Q: What does r2SCAN+rVV10 give for Sn$_{4}$Se$_{4}$I (I4/m, tetragonal)?
A: The volume is 30.0 Å³ per atom.

Q: What does HSEsol give for Ba$_{2}$SbCl (R-3m, rhombohedral)?
A: The volume is 38.8 Å³ per atom.

Q: What does r2SCAN+rVV10 give for ZnIn2SeS3 (P2/m)?
A: The volume is 23.7 Å³ per atom.

Task: estimate the HSE06 hybrid DFT result for BaSm5Al3Si9ON20 (P1).
Answer: volume 12.3 Å³ per atom

Task: estimate the r2SCAN+rVV10 result for Sc$_{2}$MoO$_{6}$ (P321, trigonal).
Answer: volume 11.5 Å³ per atom

Q: What does HSEsol give for Hg$_{3}$SeS$_{2}$ (C2, monoclinic)?
A: The volume is 24.4 Å³ per atom.

Q: What does r2SCAN meta-GGA give for HfVIr (Cmcm, orthorhombic)?
A: The volume is 16.1 Å³ per atom.

Q: What does r2SCAN meta-GGA give for Tl$_{2}$PbO$_{4}$ (Fd-3m, cubic)?
A: The volume is 16.6 Å³ per atom.

Q: What does r2SCAN+D4 give for Bi$_{10}$Se$_{3}$ (R-3m, rhombohedral)?
A: The volume is 33.2 Å³ per atom.

In the lab, SmCu3Fe4O12 (Im-3) shows a volume of 9.88 Å³/atom (300 K, diffraction).
Q: What does r2SCAN+U give for quadruple perovskite SmCu3Fe4O12?
A: The volume is 10.1 Å³ per atom.

In the lab, AgNO3 (Pbca) shows a volume of 12.97 Å³/atom (diffraction).
Task: estimate the rev-vdW-DF2 result for AgNO$_{3}$ (R3c, rhombohedral).
Answer: volume 12.8 Å³ per atom

Task: estimate the r2SCAN meta-GGA result for Mn$_{2}$FeGe (F-43m, cubic).
Answer: volume 12.9 Å³ per atom

Q: What does r2SCAN meta-GGA give for MgPt$_{7}$ (Fm-3m, cubic)?
A: The volume is 15.2 Å³ per atom.

Q: What does r2SCAN meta-GGA give for Ti5Re4Al (R-3m)?
A: The volume is 15.1 Å³ per atom.

Task: estimate the r2SCAN meta-GGA result for AgBS$_{2}$ (I-42d, tetragonal).
Answer: volume 16.1 Å³ per atom

Q: What does r2SCAN meta-GGA give for Hf$_{6}$C$_{5}$ (C2/m, monoclinic)?
A: The volume is 13.7 Å³ per atom.

Task: estimate the r2SCANh result for BaAuO$_{2}$ (C2/m, monoclinic).
Answer: volume 17.9 Å³ per atom

As measured, ScOF (P21/c) has a volume of 11.46 Å³/atom (diffraction).
Task: estimate the PBE0 result for monoclinic ScOF (P21/c).
Answer: volume 11.4 Å³ per atom

When Sr6Mg23 (Fm-3m) is measured, the volume is 28.60 Å³/atom (diffraction).
Q: What does r2SCAN meta-GGA give for Sr$_{6}$Mg$_{23}$ (Fm-3m, cubic)?
A: The volume is 28.5 Å³ per atom.

Measurements on Ca3Al2O6 (Pm-3m) find a volume of 13.43 Å³/atom (diffraction).
Q: What does r2SCANh give for Ca$_{3}$Al$_{2}$O$_{6}$ (I4/mmm, tetragonal)?
A: The volume is 11.4 Å³ per atom.

Task: estimate the r2SCAN meta-GGA result for Sc$_{10}$In$_{3}$Te$_{3}$ (P-62m, hexagonal).
Answer: volume 23.2 Å³ per atom

Experimentally, CaTa2O6 (Pnma) has a volume of 12.41 Å³/atom (diffraction).
Q: What does HSE06 hybrid DFT give for CaTa$_{2}$O$_{6}$ (Pbcn, orthorhombic)?
A: The volume is 12.7 Å³ per atom.

Task: estimate the r2SCAN+rVV10 result for K$_{6}$MgTe$_{4}$ (P6$_{3}$mc, hexagonal).
Answer: volume 39.4 Å³ per atom

Task: estimate the r2SCAN meta-GGA result for AgZn$_{2}$AlSe$_{4}$ (I-42m, tetragonal).
Answer: volume 23.7 Å³ per atom